Benchmark for 24R-SiC (R3m)

Lattice constant c: calculated: GGA-PBE 60.73 Å; r²SCAN 60.4 Å; GGA-PBEsol 60.44 Å; DFT-LDA 60.18 Å | measured: 52.78 Å (21R); 67.86 Å (27R); 52.89 Å (21R); 68 Å (27R)
Volume: calculated: non-SCC DFTB (tight binding) 10.54 Å³/atom; MACE-MPA-0 (machine-learned potential) 10.56 Å³/atom; vdW-DF-C09 10.58 Å³/atom; SevenNet-l3i5 (machine-learned potential) 10.5 Å³/atom; GGA-PBEsol 10.35 Å³/atom; HSE 10.28 Å³/atom; WC 10.5 Å³/atom; r²SCAN+rVV10 10.3 Å³/atom; r²SCAN 10.32 Å³/atom; GGA-PBE 10.49 Å³/atom; PET-MAD-S 1.6 (machine-learned potential) 10.35 Å³/atom; DFT-LDA 10.22 Å³/atom; GFN1-xTB (tight binding) 11.28 Å³/atom; Vashishta (force field) 10.32 Å³/atom | measured: 10.37 Å³/atom (24-layer polytype, diffraction)
Lattice constant a: calculated: r²SCAN 3.078 Å; GGA-PBE 3.095 Å; DFT-LDA 3.067 Å; GGA-PBEsol 3.081 Å | measured: 3.073 Å (27R); 3.08 Å (21R)